Calculated properties

At the r²SCAN level, Ti6O in P-31c shows an elastic shear modulus of 30 GPa and a Young's modulus E of 84 GPa.

According to RPBE, the (116) face of TiGa2 in I41/amd (remark: on (116), C next to Ga and Ti, O to Ti, at a higher saddle than the lowest, with the bond at 1.34 Å) has a RPBE energy of the CO2 dissociation transition state relative to the gas-phase molecule and clean surface of 0.33 eV.

According to the single-layer tool (HSE06, on r2SCAN+rVV10's structure), ZnIn2TeS3 in P2/m has an isolated monolayer bandgap (HSE06) of 1.80 eV.

According to r²SCAN, Nb3SeS3 in P21/m has a weighted surface energy γ̄ (Wulff shape) of 0.80 J/m2, an area fraction of the dominant facet family in the Wulff shape of 20 %, a flatness of the minimum-surface-energy crystal shape of 1.02, an elongation of the equilibrium crystal shape of 1.15, a Wulff shape sphericity Ψ of 0.94 and a formation energy ΔEf for a 5 nm crystallite of -1.113 eV per atom.

At the r²SCAN level, BaPd5As3 in Cmcm shows a crystallographic density Dx of 8.69 g/cm³, a formation energy ΔEcp relative to the most competing phases of -39 meV per atom, an atomisation energy per atom of 4.13 eV per atom and an electronic density of states at the Fermi level N(EF) of 0.39 per eV per atom.

According to r²SCAN, CaPt6B4 in P-3m1 has a heat of formation of -0.4 eV per atom.

At the r²SCAN level, lithium orthotantalate (Li3TaO4) in P2/c shows a theoretical band gap Eg of 5.0 eV. Experimentally, Li3TaO4 (alloy, Fm-3m) has a band gap of 4.65 eV.

According to r²SCAN, HfPt2Ag in Pmmn has a crystallographic density Dx of 16.86 g/cm³, a formation energy ΔEcp relative to the most competing phases of 65 meV per atom, an atomisation energy per atom of 5.97 eV per atom and an electronic density of states at the Fermi level N(EF) of 0.37 per eV per atom.

At the r²SCAN level, LaIr2P in P6222 shows a net magnetic moment μ of 0.0 μB/atom.

According to r²SCAN, NaSc4S5 in Immm has an elongation of the equilibrium crystal shape of 1.09, a flatness of the minimum-surface-energy crystal shape of 1.02, an area fraction of the dominant facet family in the Wulff shape of 56 %, a weighted surface energy γ̄ (Wulff shape) of 0.574 J/m2, a formation energy ΔEf for a 5 nm crystallite of -1.968 eV per atom and a Wulff shape sphericity Ψ of 0.83.

At the G0W0 with spin-orbit coupling level, AgMg2AlSe4 in I-42m shows a theoretical band gap Eg of 3.4 eV.

At the r2SCANh level, YAsS in Pnma shows a crystallographic density Dx of 5.22 g/cm³ and a formation energy ΔEcp relative to the most competing phases of -47 meV per atom.

At the HSE06 level, K2MgS2 in Ibam shows a theoretical band gap Eg of 3.9 eV.

At the r²SCAN level, UPtGa5 in P4/mmm shows a crystallographic density Dx of 10.09 g/cm³, a formation energy ΔEcp relative to the most competing phases of -24 meV per atom, an atomisation energy per atom of 4.16 eV per atom and an electronic density of states at the Fermi level N(EF) of 0.41 per eV per atom.

According to RPBE, the (110) face of Nb3S2 in I4/mmm (slab: large) has a DFT-RPBE adsorption energy E_ads of H of -0.63 eV.

According to the study of doping limits (r2SCAN+rVV10, against HSE06's band edges), MgCd2Se3 in Imm2 has an n-type doping limit below the conduction band minimum of -0.57 eV, a p-type pinning level E_pin − E_VBM of 0.09 eV and a larger of the n-type and p-type doping limits of 0.09 eV.